First-principles data

GaCuZr₆ (Pm3̄, No. 200)
functional: PBEsol
min. optical phonon freq. at Γ (imag. as negative): 110.6 cm^-1
electron-phonon coupling constant λ: 0.638
conduction-electron mean free path at room temperature: 4.430 nm

Re₃Si₄ (I4/mmm, No. 139)
functional: r²SCAN
ρ: 12.25 g/cc
mean distance to the closest neighbouring atom: 2.520 Å
lattice parameter a: 3.056 Å
c-axis lattice parameter: 19.48 Å
mean first-shell distance ⟨R⟩ for the Re site: 2.703 Å

As₂OS₂ (Cmc2₁, No. 36)
functional: rVV10
ΔE_f: -0.5 eV per atom

NiCs₂F₅ (P4/mmm, No. 123), -2.4% uniaxial strain along [001]
functional: r2SCAN+rVV10
average volume per atom: 20 Å3/atom

BaSrZnP2 (Cmc21)
functional: PBEsol
ΔE_f: -1.0 eV per atom

W2V2CN3 (Cmmm)
functional: PET-OMat-S (machine-learned potential)
min. optical phonon freq. at Γ (imag. as negative): -56.07 cm^-1

iron chromium sulfide (FeCr₂S₄) (C2/m, No. 12), -2.4% biaxial strain in the (001) plane
functional: LDA
N(E) within ~0.2 eV of E_F: 0.675 states/eV per atom

AgPd₂Hf (P4/mmm, No. 123)
functional: HSE06
N(E) within ~0.2 eV of E_F: 0.540 states/eV per atom
average electron speed at the Fermi level: 5.171 10⁵ m/s
elastic constant C11: 217.5 GPa
elastic constant C12: 84.42 GPa
elastic constant C13: 142.7 GPa
elastic constant C33: 194.0 GPa

Ga₃In₃N₅As (P3m1, No. 156)
functional: HSE06
remark: doubtful: it includes the strain energy of another functional's geometry
ΔE_f: -0.1 eV per atom

AlGaHgS₃Se (P1, No. 1)
functional: PBEsol
min. optical phonon freq. at Γ (imag. as negative): 53.82 cm^-1
mean clamped-ion dielectric constant: 6.947
long-wavelength refractive index n_∞ averaged over polarisation directions: 2.636

laitakarite (Bi₄Se₃) (R3̄m, No. 166), -1.5% uniaxial strain along [1-100]
functional: MACE-MPA-0+D3(BJ) (machine-learned potential)
average volume per atom: 30 Å3/atom
experimental value: unstrained Bi4Se3 (R-3m): volume = 30.08 Å³/atom (diffraction)

ZnRh₂Ru (P4/mmm, No. 123)
functional: MACE-MPA-0 (machine-learned potential)
ΔE_f: -0.1 eV per atom

ZrHfGe₂O₈ (I4̄, No. 82)
functional: PBEsol
average volume per atom: 10 Å3/atom

MnCaBr₆ (C2, No. 5)
functional: rVV10
arithmetic mean of the Voigt and Reuss shear moduli: 5.53 GPa
VRH-averaged elastic modulus E: 14.78 GPa
Γ-point frequency of the computational cell's topmost phonon branch: 255.8 cm^-1
maximum spin magnetic moment on a single atom: 2.968 μ_B
Poisson's ratio ν_H in the Hill approximation: 0.336

Ca₂SrAs₂ (P3̄m1, No. 164), +2.4% biaxial strain in the (0001) plane, other dimensions held
functional: PBEsol
strain energy E_s: 10.42 meV per atom
mean biaxial stress (tension positive): 2.268 GPa

BeHg2Zn2Te5 (R3m)
functional: r²SCAN
ΔE_f: -0.3 eV per atom

AlInEuGe₂ (P3m1, No. 156)
functional: PBEsol
min. optical phonon freq. at Γ (imag. as negative): 69.93 cm^-1

BiSrCaAsO₆ (R3, No. 146)
functional: PET-MAD-S 1.6 (machine-learned potential)
K_0: 135 GPa

CaAl4 (I4/mmm)
functional: MS1
N(E) within ~0.2 eV of E_F: 0.252 states/eV per atom

Li₂KAsBr₆ (R3̄, No. 148)
functional: r²SCAN
calculated band gap E_g: 3.4 eV

YZnIn2 (P4/mmm)
functional: HSE06
N(E) within ~0.2 eV of E_F: 0.243 states/eV per atom
average electron speed at the Fermi level: 10.21 10⁵ m/s

AlCuCoTi (Pmm2, No. 25)
functional: EAM (force field)
remark: doubtful: it relaxed to a cell whose proportions differ from the given one's by over 8%
average volume per atom: 14 Å3/atom

GaLuY₂N (P4/mmm, No. 123)
functional: PBEsol
N(E) within ~0.2 eV of E_F: 0.358 states/eV per atom
arithmetic mean of the Voigt and Reuss shear moduli: 73.23 GPa
VRH-averaged elastic modulus E: 176.5 GPa
elastic constant C11: 216.0 GPa
elastic constant C12: 35.74 GPa
elastic constant C13: 44.13 GPa

LiYSrSe₃ (Cmcm, No. 63)
functional: r²SCAN
harmonic mean of the directional hole effective masses: 0.532 m_e